L10 FePt (space group No. 123); PBE; total magnetic moment per atom: 1.65 Bohr magnetons per atom; vs measured: net moment = 1.7 μB/atom
AuBi2Rb5 (space group No. 12); r2SCAN; crystal density: 4.66 g/cm3; formation energy ΔE_cp relative to the most competing phases: 5 meV/atom; E_coh: 1.97 eV/atom
FeIr2Mn3 (space group No. 109); r2SCAN; volume: 13.4 Å3/atom
K2PtTe2 (space group Immm); HSE06; calculated direct band gap: 2.20 eV
C4CrTi3 (space group No. 221), non-spin-polarized; r2SCAN; crystal density: 5.24 g/cm3; E_coh: 6.60 eV/atom; electronic density of states at the Fermi level N(E_F): 0.57 per eV per atom
BiInS2 (space group P21/m); r2SCAN+rVV10; total magnetic moment per atom: 0.00 Bohr magnetons per atom
Re5Ta4 (space group No. 139); PBE; E_f: -0.30 eV/atom
FeNb2S4 (space group No. 7); r2SCAN+rVV10; maximum atomic magnetic moment μ_max: 3.17 Bohr magnetons; J_s: 0.00 T; min(E_non-FM) − E_FM: -36 meV per magnetic atom